Calculated properties

* bismuth(III) telluride (Bi2Te3), two-dimensional (2D) nanosheet: PBEsol (remark: doubtful) harmonic mean of the directional hole effective masses 0.517 m₀
* nickel (Ni) (space group No. 139): PBE V/N 11 Å³/atom [observed: Ni (Fm-3m): volume 10.94 Å³/atom (diffraction)]
* Mn2Co4TlGa (space group R-3m): PBE V/N 13 Å³/atom
* ZrAuPb2 (space group P4/nmm): EAM (force field) (remark: doubtful: it relaxed to a cell whose proportions differ from the given one's by over 8%) C44 15.02 GPa
* CrWB4 (space group No. 187): optB86b-vdW calculated bandgap energy 0.0 eV
* MoSeTe (space group No. 186), -0.5% biaxial strain in the (0001) plane: PBE+D3(BJ) ε_s 18
* HfTiTa2Si8 (space group No. 6): PET-OMAD-S (machine-learned potential) enthalpy of formation -0.5 eV per atom
* W4Ag (space group No. 69): PBE density of states N(E) averaged over approximately E_F ± 0.2 eV 0.549 states/eV per atom
* CaAgCoAs2 (space group No. 119), -0.5% biaxial strain in the (001) plane: r2SCAN net magnetic moment μ 0.0 μB/atom
* MgZnO2 (space group No. 160): PBEsol+D3(BJ) V/N 12 Å³/atom
* TiWCB (space group No. 160), on the lattice of TiWCN: r2SCAN density of states N(E) averaged over approximately E_F ± 0.2 eV 0.329 states/eV per atom, average electron speed at the Fermi level 5.053 10⁵ m/s
* NiZnTi2O6 (space group No. 146), -2% uniaxial strain along [1-100]: PBEsol (remark: doubtful) harmonic mean of the directional hole effective masses 2.237 m₀
* WMoS2Se2, two-dimensional (2D) nanosheet, +1.5% biaxial strain in its plane: Stillinger-Weber (force field) lowest zone-center optical phonon frequency (negative if imaginary) 125.9 cm⁻¹
* AlB2-type titanium diboride: PBEsol density of states N(E) averaged over approximately E_F ± 0.2 eV 0.131 states/eV per atom
* Al2Co (space group P-3m1): EAM (force field) (remark: doubtful: it relaxed to a cell whose proportions differ from the given one's by over 8%; without LO-TO splitting) highest-frequency Γ mode without LO–TO splitting 291 cm⁻¹
* Hf2Ru5N7 (space group No. 12): r2SCAN calculated bandgap energy 0.0 eV
* CdHg4S5 (space group No. 119): r2SCAN V/N 26 Å³/atom
* Sb3Fe2AlO9 (space group No. 65): PBEsol density of states N(E) averaged over approximately E_F ± 0.4 eV 0.374 states/eV per atom, spin polarization ratio near the Fermi energy -44.68 %, max. atomic spin moment m_s 2.373 Bohr magnetons
* cubic trizirconium tetranitride: LDA CBM effective mass 0.34 m₀
* CdNiSe2 (space group R3m), +0.8% biaxial strain in the (0001) plane: PBE relative change in the (0001) interplanar spacing -0.670 %
* 6H-SiC (space group P63mc), started as P63mc (form 1): PBEsol calculated minimum direct band gap 3.016 eV [observed: SiC (cubic, F-43m): smallest direct gap 6.0 eV (300 K)]
* Mg5ZnO6 (space group No. 65): BLYP calculated bandgap energy 3.1 eV
* TaMoN2 (space group No. 174): r2SCAN density of states N(E) averaged over approximately E_F ± 0.4 eV 0.429 states/eV per atom
* In2GaAlO6 (space group No. 187), at 8 GPa: WC calculated bandgap energy 2.3 eV